With PBEsol, we obtain for L11 NiCu (space group R-3m) a formation energy per atom of 0.01 eV atom⁻¹.
Calculations on NbCoNiAl (space group P4mm) with PET-OMat-S (machine-learned potential) yield a shear modulus (VRH average) of 83.29 GPa, an E_VRH of 216.3 GPa, a C11 of 267.9 GPa, a C12 of 124.8 GPa, a C13 of 143.8 GPa and a C33 of 250.9 GPa.
With AM05, we obtain for BaSr₂Hf₃O₉ (space group P4/mmm) a hole effective mass mh* harmonically averaged over directions of 1.272 m_e.
With PET-OMat-S (machine-learned potential), we obtain for Si₇C₃ (space group Imm2) a mean atomic volume of 14.5 Å^3/atom.
Calculations on WV₃Se₇Te (space group P3m1) with LDA yield a DOS near EF (about ±0.4 eV) of 0.549 states/eV per atom, a near-EF spin polarization of -11.95 % and a maximum local spin moment of 0.562 μ_B.
Calculations on caesium calcium hydride (space group Pm-3m) (+1% biaxial strain in the (111) plane) with LDA yield an a of 4.491 Å, a ρ of 3.227 g cm⁻³, an average nearest-neighbor distance of 2.428 Å, a minimum first-shell distance around H of 2.246 Å, a first-shell H bond distance (max.) of 2.246 Å and an out-of-plane strain ε⊥ for the (111) orientation of -0.496 %. As measured, unstrained CsCaH3 (Pm-3m) has a = 4.617 Å (powder diffraction).
Calculations on MoAg (space group Cmmm) with PBEsol yield a mean atomic volume of 15.7 Å^3/atom.
Calculations on W₅MoN₆ (space group Imm2) with PET-OMAD-S (machine-learned potential) yield a formation energy per atom of -0.34 eV atom⁻¹.
Calculations on TaVS5 (space group Pm) with PBEsol yield a ρ of 4.653 g cm⁻³, an average nearest-neighbor distance of 2.282 Å, an a of 4.594 Å, a lattice constant b of 4.150 Å, a cell parameter along the c axis of 7.344 Å and a conventional-cell β of 91.53 deg.
With revPBE, we obtain for a 2D form of HfZrSn₂Se₈ (-1.5% biaxial strain in its plane) (remark: doubtful) a DOS near EF (about ±0.2 eV) of 0.181 states/eV per atom.
Calculations on Ni₃O₂F₄ (space group Pmn2₁) with PET-OMat-S (machine-learned potential) (remark: not the ground state) yield a mean atomic volume of 11.2 Å^3/atom.
With optB88-vdW, we obtain for germanous oxide (space group P4/nmm) a mean atomic volume of 15.2 Å^3/atom.
With PBEsol+U, we obtain for Pb₂HfTiO₆ (space group Imm2) an electron effective mass of 0.33 m_e.
With GFN1-xTB (tight binding), we obtain for ordered Sn₀.₂Si₀.₈C (space group P3m1) (+1% biaxial strain in the (11-20) plane) a mean atomic volume of 11.8 Å^3/atom.
With r²SCAN, we obtain for gallium(III) antimonide (+1.6% uniaxial strain along [001], other dimensions held) a ΔE vs. the undeformed cell of 1.973 meV/atom and a σ (uniaxial, tension positive) of 1.342 GPa.
With PET-MAD-S 1.6 (machine-learned potential), we obtain for YSc₄N₅ (space group R-3m) a mean atomic volume of 11.9 Å^3/atom.
Calculations on niobium monophosphide (space group P-6m2) (on the lattice of MoP) with revPBE yield a calculated bandgap energy of 0.00 eV. As measured, unstrained NbP (I41md) has a band gap of 0 eV (a metal, no gap).
With r²SCAN, we obtain for a sheet of FeOCl (remark: not the ground state) a calculated bandgap energy of 0.79 eV.
Calculations on Sn₂SiGeO₈ (space group Cmmm) with PBEsol (remark: without LO-TO splitting) yield a maximum zone-center phonon frequency (no LO-TO splitting) of 801 cm^-1.
With PBEsol, we obtain for h-scandium(III) nitride (space group P6₃/mmc) a mean atomic volume of 13.1 Å^3/atom. Measurements on ScN (Fm-3m) find a volume of 10.94 Å³/atom (diffraction).
With PBEsol, we obtain for CdMnTe₂ (space group P4/mmm) (remark: not the ground state; doubtful: it includes the strain energy of another functional's geometry) a ΔE (vs. P-3m1 phase) of 11.42 meV/atom.
Calculations on NaGaF₄ (space group R-3m) with LDA (remark: without LO-TO splitting) yield a maximum zone-center phonon frequency (no LO-TO splitting) of 593 cm^-1.
With MACE-MPA-0+D3(BJ) (machine-learned potential), we obtain for Zr3TiO8 (space group Amm2) a formation energy per atom of -3.42 eV atom⁻¹.
With PBE, we obtain for ordered W₀.₁₂₅Mo₀.₈₇₅ (space group P2/m) a mean atomic volume of 15.9 Å^3/atom.
Calculations on Rb2LiVS4 (space group Fddd) with PBEsol yield a mean atomic volume of 27.0 Å^3/atom. Experiment gives it a volume of 27.53 Å³/atom (diffraction).
Calculations on ScTaO4 (space group Pc) with r²SCAN yield an electron effective mass of 1.31 m_e.
With r2SCAN+rVV10, we obtain for CSi₃O₈ (space group P3m1) a mean atomic volume of 15.0 Å^3/atom.
With PBE+U, we obtain for zinc-blende copper monochloride a mean atomic volume of 20.3 Å^3/atom. Measurements on it find a volume of 19.90 Å³/atom (diffraction).
Calculations on ScGa₄Al₃N₈ (space group Pm) with r²SCAN yield an a of 5.526 Å, a lattice constant b of 3.193 Å, a cell parameter along the c axis of 10.34 Å, a ρ of 4.702 g cm⁻³, an average nearest-neighbor distance of 1.921 Å and a conventional-cell β of 90.22 deg.
With rigid-ion Morse (force field), we obtain for Zn4SnSiO8 (space group P2/m) (remark: without LO-TO splitting) a maximum zone-center phonon frequency (no LO-TO splitting) of 860 cm^-1.
Calculations on VSnS₄ (space group P-3m1) (+2% uniaxial strain along [1-100], other dimensions held) with LDA yield a magnetic moment of 0.17 Bohr magnetons per atom.
With RPBE, we obtain for TiSiC₂ (space group P3m1) (+2.4% biaxial strain in the (0001) plane) a hole effective mass mh* harmonically averaged over directions of 0.409 m_e, a ΔE vs. the undeformed cell of 11.88 meV/atom and a mean in-plane stress (negative in compression) of 6.719 GPa.